Li2SiS3 (space group Cmc21) by HSE06 hybrid DFT => computed energy band gap 4.13 eV
YTi31C31H (space group P4mm, tetragonal) by r2SCAN meta-GGA => cell volume per atom 10.3 Å³ per atom
Rh2SnTe (space group P21/m), (001) surface by r2SCAN meta-GGA => adsorption energy of intact H2 (r²SCAN) -0.45 eV
Ti9Ca10H4O26 (space group Pm, monoclinic) by r2SCAN+U => cell volume per atom 11.5 Å³ per atom
La2Ta12O33 (space group Cmmm) by r2SCAN meta-GGA => theoretical density 7.54 g/cc, atomisation energy per atom 7.40 eV/atom
In3Ru (space group P42/mnm, tetragonal) by r2SCAN meta-GGA => formation energy -0.24 eV/atom
La2CdSe4 (space group I-42d) by r2SCAN+rVV10 => theoretical density 6.42 g/cc, energy above the convex hull of competing phases 74 meV per atom, atomisation energy per atom 4.76 eV/atom; vs experiment: La2CdSe4 (Th3P4 type, I-43d): density 6.5 g/cm³
PdSn2 (space group I41/acd), (110) surface by r2SCAN meta-GGA => electron work function 4.36 eV
Pb3TiO5 (space group P21) by r2SCAN meta-GGA => formation energy -1.94 eV/atom
MgHfO3 (space group R-3) by NEVPT2 => position of the ³T_2(³F) band of Ni²⁺ 0.92 eV, E(³T_1(F)) of Ni²⁺ 1.56 eV, Ni²⁺ ³T_1(P) band position 3.19 eV
Ti5CN3 (space group R3m, rhombohedral) by r2SCAN meta-GGA => cell volume per atom 10.7 Å³ per atom
InLi6N3 (space group P-1, triclinic) by r2SCANh => computed energy band gap 2.51 eV
Ge4Te3S (space group R3m) by r2SCAN+D4 => computed energy band gap 0.37 eV
ThY7N8 (space group P4332, cubic) by r2SCAN meta-GGA => cell volume per atom 15.0 Å³ per atom
Ba3Si (space group Cmcm, orthorhombic), no spin by r2SCAN+rVV10 => theoretical density 3.96 g/cc, atomisation energy per atom 3.15 eV/atom, density of states at the Fermi energy 0.812 per eV per atom
InRuThH2(10-13) surface (space group P63/mmc, hexagonal) by GGA-PBEsol => γ_surf 1.19 J m⁻²
In4GaAs5 (space group Imm2) by r2SCAN+rVV10 => theoretical density 5.57 g/cc, energy above the convex hull of competing phases 10 meV per atom, atomisation energy per atom 3.26 eV/atom
RbKPbSnBr2Cl4 (space group P21/m), (102) surface by r2SCAN+rVV10 => γ_surf 0.31 J m⁻²
NaGdI4 (space group P2/m), pH: 7 by a Pourbaix diagram (r2SCAN, with tabulated energies of ions and oxides) => aqueous decomposition free energy ΔG_pbx at 1.23 V and pH 7 1.34 eV/atom, dissolved plus gaseous atom fraction on an O- and H-free basis (pH = 7, E = 1.23 V) 100 %, V(O-containing solid products)/V(parent) at pH 7, E = 1.23 V 0.0
AlBe3CuO5 (space group P63mc, hexagonal) by r2SCAN+U => computed E_g^dir 3.32 eV
ZnIn2GeN4 (space group I-42m) by r2SCAN+rVV10 => cell volume per atom 13.3 Å³ per atom
Na4PtO4H2 (space group Cmmm, orthorhombic) by r2SCAN+rVV10 => cell volume per atom 12.4 Å³ per atom
Ta4Ni5O15 (space group P-3, trigonal) by HSE06 hybrid DFT => computed energy band gap 4.65 eV
K2Ba2O6 (space group I213, cubic) by HSE06 hybrid DFT => computed E_g^dir 4.93 eV, computed band gap with SOC 4.83 eV
CuKS4 (space group C2/c, monoclinic) by HSE06 hybrid DFT => net magnetization 0.00 Bohr magnetons per atom
ZnRb2SiO4 (space group I-4, tetragonal) by r2SCAN+rVV10 => net magnetization 0.00 Bohr magnetons per atom
Mg5InAl9Te20 (space group I-4) by r2SCAN+rVV10 => cell volume per atom 32.6 Å³ per atom
Sr4GeTe2 (space group Cc), (010) surface by r2SCAN+rVV10 => γ_surf 0.71 J m⁻²
VMg3S4 (space group Cmmm, orthorhombic), neutral vanadium-site vacancy, V-rich by r2SCAN meta-GGA => defect formation energy 1.68 eV
Ce4BaO6 (space group Cmcm, orthorhombic) by GGA-PBEsol => G 59 GPa, Young's modulus E 153 GPa
Ga5Sb3O12 (space group Ia-3d, cubic) by r2SCAN meta-GGA => cell volume per atom 12.0 Å³ per atom
Y3Rb2BO4N2 (space group R-3m, rhombohedral) by DD-r2SCANH with spin-orbit coupling => DD-r2SCANH minimum direct gap minus fundamental gap 0.28 eV